Pd2CuAl [Fm-3m] by r2SCAN -> enthalpy of formation -0.63 eV atom⁻¹
Hf3SiO8 [#121] by r2SCAN -> enthalpy of formation -3.57 eV atom⁻¹
Sc3Hg4N2 (scandium mercury nitride) [#164] by r2SCAN+rVV10 -> enthalpy of formation -1.11 eV atom⁻¹
lead oxymolybdate [#12] by r2SCAN -> enthalpy of formation -1.80 eV atom⁻¹ [measured: formation enthalpy = -1274 kJ/mol (298.15 K, solution calorimetry)]
BaGaTh6N4 (barium gallium thorium nitride) [#123] by r2SCAN -> enthalpy of formation -1.10 eV atom⁻¹
Li4Fe3CrO8 [Pmma] by r2SCAN+U -> enthalpy of formation -2.04 eV atom⁻¹
tricalcium tellurate [#148] by r2SCAN -> enthalpy of formation -2.64 eV atom⁻¹
TaNi4IrCuTe2 [#12] by r2SCAN -> enthalpy of formation -0.30 eV atom⁻¹
Al13O9 (aluminum oxide) [#26] by r2SCAN+rVV10 -> enthalpy of formation -2.19 eV atom⁻¹
B3AsO6 [#9] by r2SCAN+rVV10 -> enthalpy of formation -2.22 eV atom⁻¹
ZrTiFeNiSb2 [#160] by r2SCAN+rVV10 -> enthalpy of formation -0.64 eV atom⁻¹
Li2VF6 (lithium vanadium fluoride) [#62] by r2SCAN+rVV10 -> enthalpy of formation -3.20 eV atom⁻¹
HfTi3C4 [Pm-3m] by r2SCAN+rVV10 -> enthalpy of formation -0.99 eV atom⁻¹
MgHfBr6 (magnesium hafnium bromide) [#163] by r2SCAN+rVV10 -> enthalpy of formation -1.64 eV atom⁻¹
Na2ZnSi2P4 [#115] by r2SCAN+rVV10 -> enthalpy of formation -0.34 eV atom⁻¹
Sc2InB3 (scandium indium boride) [#166] by r2SCAN -> enthalpy of formation -0.63 eV atom⁻¹
SrPdS2 (strontium palladium sulfide) [#141] by r2SCAN -> enthalpy of formation -1.37 eV atom⁻¹
BaRhCu2Al2 [P4/nmm] by r2SCAN -> enthalpy of formation -0.36 eV atom⁻¹
Ag7(SeO4)4 [#6] by r2SCAN -> enthalpy of formation -0.51 eV atom⁻¹
TaNbAuN (tantalum niobium gold nitride) [#63] by r2SCAN -> enthalpy of formation -0.71 eV atom⁻¹
In3W4N6 (indium tungsten nitride) [#187] by r2SCAN+rVV10 -> enthalpy of formation -0.47 eV atom⁻¹
disodium disilicate [#60] by r2SCAN -> enthalpy of formation -2.72 eV atom⁻¹ [measured: formation enthalpy = -589.22 kcal/mol (α, 298 K, form stable above 951 K)]
Ca2PtTiO6 (calcium platinum titanium oxide) [#14] by r2SCAN+rVV10 -> enthalpy of formation -2.67 eV atom⁻¹
Nb2TeBr3 [#2] by r2SCAN+D4 -> enthalpy of formation -0.91 eV atom⁻¹
Cu3VO4 [R3c] by r2SCAN+U -> enthalpy of formation -1.27 eV atom⁻¹
SrNiO2 (strontium nickel oxide) [#62] by r2SCAN -> enthalpy of formation -2.08 eV atom⁻¹
HfTaC2 [R-3m] by r2SCAN -> enthalpy of formation -0.93 eV atom⁻¹
Sc2CoGa intermetallic [#225] by r2SCAN -> enthalpy of formation -0.51 eV atom⁻¹
W5Ni2Rh2Ir7 intermetallic [#6] by r2SCAN -> enthalpy of formation -0.29 eV atom⁻¹
K2SiO3 [Cmce] by r2SCAN -> enthalpy of formation -2.54 eV atom⁻¹ [measured: K2SiO3 (phase not stated): formation enthalpy = -365.9 kcal/mol (298 K)]
π-germanium(II) sulfide by r2SCAN+rVV10 -> enthalpy of formation -0.26 eV atom⁻¹ [measured: GeS (orthorhombic, Pnma): formation enthalpy = -69 kJ/mol]
SrTh5Sb3 (strontium thorium antimonide) [#6] by r2SCAN+rVV10 -> enthalpy of formation -0.63 eV atom⁻¹